Calculated properties

1. Ga8Te12S3 (C2/c): r²SCAN+rVV10 magnetic moment per atom 0.00 μB per atom
2. Au4Al (P213): r²SCAN volume 17.0 A^3/atom; vs experiment: volume 16.59 Å³/atom (diffraction)
3. CaNb3O6 (Immm), neutral O vacancy, O-rich: r²SCAN formation energy 5.60 eV
4. zirconium sulfide Zr5S2 (C2/c), (5 1 0) face: r²SCAN+rVV10 surface energy 1.64 J/m2
5. Sc7Sb2Te2(1 3 2) slab (Imm2): r²SCAN+rVV10 surface energy 1.02 J/m2
6. calcium zinc manganese oxide Ca3ZnMnO6 (R-3c), (11-20) face: r²SCAN E_vac − E_VBM 3.93 eV
7. zirconium molybdenum antimonide ZrMoSb4 (Cm): r²SCAN volume 23.4 A^3/atom
8. Zr27Ti9CN35 (Cm), no spin: r²SCAN E_form -1.88 eV atom⁻¹
9. mercury cadmium telluride HgCdTe2 (R3m): r²SCAN volume 35.4 A^3/atom
10. Hf2Sb3Te (P4mm): r²SCAN+rVV10 calculated bandgap energy 0.00 eV
11. cubic perovskite ZrSrO3(1 0 0) slab: r²SCAN+rVV10 surface energy 1.35 J/m2
12. Cu2BaGeS4(0 0 1) slab (I-42m): r²SCAN E_vac − E_VBM 5.21 eV